Simulation summary

Crystal; Symmetry; System; Method; Remark; Result; lab value
trigonal In3GaSe3S; P3m1; point defect Hg_{Ga}, (0001) biaxial strain ε_∥ = -1.6% (ordered-cell indexing), 1 of 4 sublattice sites; PBE+D3; doubtful: it includes the strain energy of another functional's geometry; substitution energy E_sub 1.2 eV; -
fcc titanium; -; -; MACE-MPA-0 (machine-learned potential); -; average volume per atom 17 Å³ per atom; Ti (P63/mmc): volume 17.66 Å³/atom (diffraction)
rhombohedral SbFeO3; R3m; -; HSE06; -; "calculated largest spacing between adjacent energy levels near the Fermi level 3.429 eV; calculated highest occupied to lowest unoccupied eigenvalue gap 3.429 eV; max. atomic spin moment m_s 4.139 Bohr magnetons"; -
monoclinic PtPdSe2S2; P2_1/c; (001) face, 5.6 Å thick film; PBEsol; -; ionization energy 5.2 eV; -
triclinic Pb2Al3GaO8; P1; -; SevenNet-l3i5 (machine-learned potential); -; average volume per atom 15 Å³ per atom; -
rhombohedral ordered In0.5Al0.5Sb; R3m; (11-20) face, 9.0 Å thick film; PBE; -; electron affinity χ 3.8 eV; -
PtSn4; Ccce; -; PBEsol; -; average volume per atom 23 Å³ per atom; volume 23.39 Å³/atom (diffraction)
orthorhombic In3PAs2; Imm2; -; PBEsol; -; average volume per atom 27 Å³ per atom; -
rhombohedral Pb4SnTe5; R-3m; (11-20) face, 9.1 Å thick film; PBEsol; -; electron affinity χ 4.0 eV; -
tetragonal LiBeAs; P4/nmm; point defect H_{i}⁰, cell size N_atoms = 48; PBE; doubtful; "net magnetic moment of the simulation cell (spin only) 0.327 Bohr magnetons; max. atomic spin moment m_s 0.027 Bohr magnetons"; -
monoclinic Zn5S3SeTe; Cm; point defect Te_{S}⁰ (site 2 of 3), cell size N_atoms = 30; PBE0@PBE; -; "calculated largest spacing between adjacent energy levels near the Fermi level 1.929 eV; calculated highest occupied to lowest unoccupied eigenvalue gap 1.929 eV"; -
BiAsSeTe2; R3m; sheet, 3 layers; PBE+D3(BJ); -; "mean NN distance 2.912 Å; z_max − z_min of the atomic positions 26.27 Å; average layer-to-layer distance 9.673 Å"; -
tetragonal CaMgH4; I4_1md; -; PBEsol; -; "crystallographic density D_x 1.512 g cm⁻³; mean NN distance 1.980 Å; a-axis length 6.736 Å; unit-cell parameter c 6.621 Å; average distance between Mg and its 6 nearest neighbours 1.993 Å; average distance between Ca and its 6 nearest neighbours 2.194 Å"; -
face-centered cubic elemental ruthenium; -; point defect C_{i}⁰, 27-atom simulation cell, with respect to the elemental phases; AM05; doubtful: it includes the strain energy of another functional's geometry; formation energy E_f 0.5 eV; -
hexagonal titanium monosulphide (TiS); P-6m2; (11-20) face, 4.9 Å thick film; r2SCAN+rVV10; -; work function Φ 3.9 eV; -
orthorhombic CoCuGe2; Pmn2_1; -; AM05; -; DOS within ~0.4 eV of E_F 0.431 states/eV per atom; -
rhombohedral BiFeO3; R3c; Mn substituting for Fe, 1 in 6; PBE; doubtful: it includes the strain energy of another functional's geometry; substitution energy E_sub -0.9 eV; -
BiSb3STe5; Cm; -; GLLB-SC; -; calculated band gap 0.2 eV; -
tetragonal lanthanum copper oxyselenide (LaCuOSe); P4/nmm; (100) face, 6.0 Å thick film; PBEsol; -; electron affinity χ 2.3 eV; -
ZrNi4As2; P42/mnm; (001) surface, 7.4 Å film; PBEsol; -; surface energy 1.9 J m-2; -
W2PtAl5; P4/mmm; -; PBEsol; -; "a-axis length 3.837 Å; unit-cell parameter c 8.168 Å"; -
triclinic InGa5N6; P1; -; B3LYP; -; "calculated largest spacing between adjacent energy levels near the Fermi level 2.876 eV; calculated highest occupied to lowest unoccupied eigenvalue gap 2.876 eV"; -
orthorhombic Ga2AlAsSb2; Imm2; -; LAK; -; directionally averaged hole effective mass (harmonic mean) 0.140 m₀; -
monoclinic chromium phosphorus tetrasulfide (CrPS4); C2/m; 2D slab, 2 monolayers; rev-vdW-DF2; -; ionization energy 5.8 eV; -
orthorhombic ordered Zr0.5Ti0.5Si2; Amm2; (010) face, 7.2 Å thick film; PBEsol; doubtful: it includes the strain energy of another functional's geometry; surface energy 2.1 J m-2; -
monoclinic WMo2S3Se3; Cm; -; PBE+D3(BJ); -; "a-axis length 12.57 Å; b lattice parameter 3.218 Å; unit-cell parameter c 9.713 Å; crystallographic density D_x 7.035 g cm⁻³; mean NN distance 2.442 Å; angle β between the conventional lattice vectors a and c 121.6 degrees"; -
monoclinic ordered Sn0.125Si0.875; Pm; -; PBE; -; "a-axis length 7.935 Å; b lattice parameter 3.963 Å; unit-cell parameter c 11.90 Å"; -
NbGe2; P3212; neutral Nb vacancy, 27-atom cell; MS2; -; DOS within ~0.4 eV of E_F 0.357 states/eV per atom; -
tetragonal CuZr2Sb3; P-4m2; -; PBEsol; -; DOS within ~0.4 eV of E_F 0.570 states/eV per atom; -
6R-tantalum disulphide; R3m; 2D slab, layer number N = 1; optB88-vdW; doubtful: it includes the strain energy of another functional's geometry; formation energy from the elements -1.2 eV per atom; -
tetragonal diiron arsenide (Fe2As); P4/nmm; (001) face, 11.6 Å thick film; PBEsol; -; work function Φ 4.0 eV; -
orthorhombic ordered Zr0.25Ti0.75N; Cmmm; -; PBE; -; DOS within ~0.4 eV of E_F 0.422 states/eV per atom; -